Calculated properties

According to DFT (PBE), Tm4Nb2O11 (#2) (remark: 4f levels left out) has a theoretical E_gap of 2.55 eV.
At the r2SCAN+rVV10 level, Tl2BaCr2O8 (#166) shows a B_0 of 50 GPa.
At the r2SCAN+rVV10 level, ReOCl4 (I4) shows a B_0 of 12 GPa.
At the DFT (PBE) level, Gd4MnFeCl2 (#156) shows a maximum magnetic moment on an individual atom of 7.43 Bohr magnetons, a net magnetization of 0.08 T, an unsigned degree of spin polarisation at E_F of 9 % and an energy of the lowest non-ferromagnetic order relative to the ferromagnetic state of -6.7 meV per magnetic atom.
At the DFT (r2SCAN) level, La3Y3FeSb2 (P-62m) shows a maximum magnetic moment on an individual atom of 2.88 Bohr magnetons, a net magnetization of 0.00 T, an unsigned degree of spin polarisation at E_F of 0.0 % and an energy of the lowest non-ferromagnetic order relative to the ferromagnetic state of -56 meV per magnetic atom.
According to r2SCAN+rVV10, MoP3S2 (#10) has a B_0 of 41 GPa.
According to hybrid DFT (HSE06), LiBaSb (P63/mmc) has a volume of 31.8 Å3/atom. As measured, it has a volume of 31.22 Å³/atom (293 K, diffraction).
At the hybrid DFT (HSE06) level, Be3NbN3 (#164) shows a theoretical E_gap of 0.35 eV.
At the DFT (PBE) level, ordered Cs0.5Li0.5H (#129) shows a formation enthalpy of -0.24 eV/atom.
According to DD-r2SCANH with spin-orbit coupling, KLiTe (#129) has a smallest vertical gap relative to the band gap E_g, both from DD-r2SCANH of 0.00 eV.
At the DFT (r2SCAN) level, AuCu3-type LuPd3 shows a magnetic moment of 0.00 μB/atom.
According to hybrid DFT (HSE06), NiPS (#13) has a theoretical E_gap of 1.70 eV.